| crystal | space group | case | lab value | theory | remark | result |
|---|---|---|---|---|---|---|
| K2PdSe2 | Cmc21 | - | - | OFR2 | - | average electron effective mass 0.66 m_0 |
| Ba2BiTaO6 | Pmm2 | - | Ba2BiTaO6 (R-3): band gap = 3.2 eV (film, 40 nm, optical absorption) | AM05 | - | computed bandgap energy 1.9 eV |
| 4H-ZnSe | P63mc | started as P63mc (form 2) | ZnSe (F-43m): formation enthalpy = -164.54 kJ/mol, or -0.85267 eV/atom (298 K) | DFT-PBEsol | - | formation energy -0.7 eV per atom |
| hcp Zn | P63/mmc | - | a = 2.66, c = 4.96 Å (hcp), density = 7.13 g/cm³ (distorted hcp) | DFT-PBEsol | - | lattice parameter along the a axis 2.614 Å; c 4.803 Å; crystallographic density Dx 7.641 g/cm^3; mean distance to the closest neighbouring atom 2.614 Å |
| L12 PtCo3 | - | - | - | DFT-r2SCAN | - | electronic DOS in a window of about ±0.2 eV centered on the Fermi energy 0.693 states/eV per atom; mean carrier speed at the Fermi energy 4.107 10⁵ m/s; degree of spin polarisation around EF -73.74 %; largest local spin magnetic moment μ_spin 2.065 Bohr magnetons |
| Sr2CuPBi | P21/m | - | - | DFT-PBEsol | - | volume 29 Å^3/atom |
| Bi2SbS2 | C2/m | - | - | DFT-HSE06 | - | computed bandgap energy 0.7 eV |
| Ag8Al3Ga3 | Pm | ordered Pm structure with 29% unlike-atom pairs | - | r2SCAN+D4+SOC | doubtful: it includes the strain energy of another functional's geometry | formation energy 0.0 eV per atom |
| Ga2TeSe | P3m1 | - | - | r2SCAN+D3(BJ) | - | crystallographic density Dx 5.259 g/cm^3; mean distance to the closest neighbouring atom 2.496 Å; lattice parameter along the a axis 3.921 Å; c 16.41 Å; average distance from the Ga site to its 4 nearest neighbors 2.530 Å |
| TiS3 | P21/m | - | band gap = 1.07 eV (optical absorption) | HSE06+D3 | - | computed bandgap energy 1.1 eV |
| TiCo4Ge3 | I4/mmm | - | - | DFT-r2SCAN | - | volume 12 Å^3/atom |
| Ta8Si | I4/mmm | - | - | r2SCAN+SOC | - | electronic DOS in a window of about ±0.2 eV centered on the Fermi energy 0.827 states/eV per atom |
| CuGaClBr3 | P1 | - | - | DFT-PBEsol | - | Voigt–Reuss–Hill shear modulus 6.42 GPa; isotropic Young's modulus in the Voigt–Reuss–Hill (VRH) scheme 15.37 GPa; VRH Poisson's ratio 0.197; longitudinal wave speed cL in a polycrystal 2.054 km s⁻¹; polycrystalline transverse sound velocity 1.262 km s⁻¹ |
| Pb2Ta2O7 | C2/m | - | - | DFT-PBEsol | - | formation energy -2.3 eV per atom |
| UBi2 | Pnma | - | UBi2 (P4/nmm): band gap = 0 eV (a metal, no gap) | HSE12s | - | computed bandgap energy 0.0 eV |
| Zr2MoGe2Si4 | C2 | under an applied pressure of 6 GPa | - | DFT-PBEsol | doubtful: two programs disagree under PBEsol | real part of the complex refractive index at 589 nm 4.510 |
| Pu3Al | P4mm | (001) plane strained biaxially by +1.2% | - | DFT-r2SCAN | - | electronic DOS in a window of about ±0.4 eV centered on the Fermi energy 1.337 states/eV per atom; largest local spin magnetic moment μ_spin 4.484 Bohr magnetons |
| SrCa2MoN4 | Pmn21 | - | - | DFT-HSE06 | - | photon energy at which the absorption coefficient reaches 10 μm⁻¹ 4.170 eV; R at 589 nm 15.49 %; real part of the complex refractive index at 589 nm 2.298; k at 589 nm 0.000; real part of the complex refractive index at 193 nm 2.122; k at 193 nm 1.130 |
| Pb4Zn2S3Se3 | C2/m | - | - | DFT-r2SCAN | - | volume 25 Å^3/atom |
| Rb2MoOCl5 | I4mm | (110) plane strained biaxially by +2% | - | PBEsol+U+SOC | - | largest local spin magnetic moment μ_spin 1.002 Bohr magnetons; magnitude of the largest atomic orbital magnetic moment 0.043 Bohr magnetons |
| Sc4TiAsTe2 | P2/m | - | - | r2SCAN+rVV10 | not the ground state | formation energy -0.8 eV per atom |
| LuPt3Ge | P4mm | - | - | DFT-r2SCAN | - | crystallographic density Dx 14.95 g/cm^3; mean distance to the closest neighbouring atom 2.501 Å; lattice parameter along the a axis 3.991 Å; c 5.808 Å; average distance from the Lu site to its 12 nearest neighbors 3.114 Å |
| WO3 | P6322 | - | WO3 (P21/c): volume = 13.24 Å³/atom (diffraction) | WC | - | volume 12 Å^3/atom |
| Si5Se5S | Cm | - | - | DFT (LDA) | - | electronic DOS in a window of about ±0.4 eV centered on the Fermi energy 0.323 states/eV per atom |
| HfZrPdS6 | P1 | (010) plane strained biaxially by -1% | - | r2SCAN+D3(BJ) | - | volume 20 Å^3/atom |
| BeAg2GeS4 | I-4 | - | - | DFT-HSE06 | - | volume 20 Å^3/atom |
| HfFe4Al8 | I4/mmm | at 7.5 GPa | - | DFT-PBEsol | - | electronic DOS in a window of about ±0.4 eV centered on the Fermi energy 0.524 states/eV per atom; degree of spin polarisation around EF -11.33 %; largest local spin magnetic moment μ_spin 1.168 Bohr magnetons; magneto-crystalline anisotropy energy per atom (positive values indicate an easy axis) -0.113 meV atom⁻¹; MCA energy density (+ easy axis, − easy plane) -1.385 MJ/m³; orbital moment of the most magnetic element 0.026 Bohr magnetons |
| CaCu3PdZn2 | Fmm2 | (001) plane strained biaxially by -0.8% | - | DFT-r2SCAN | - | computed bandgap energy 0.0 eV |
| TeSe3O | P1 | +1.5% uniaxial strain along [010] | - | DFT-HSE06 | - | computed bandgap energy 1.8 eV |
| Pd4In3Sn3 | P2/c | - | - | DFT-HSE06 | - | volume 21 Å^3/atom |
| Fe6GaGe | P4/mmm | - | - | PBEsol+DMFT | - | maximum long-time d-shell magnetic moment in the paramagnetic phase 1.653 Bohr magnetons; maximum instantaneous local moment of a d shell 2.256 Bohr magnetons |
| Ru2Mn | P-3m1 | - | - | DFT-HSE06 | not the ground state | net magnetization 1.2 μ_B/atom |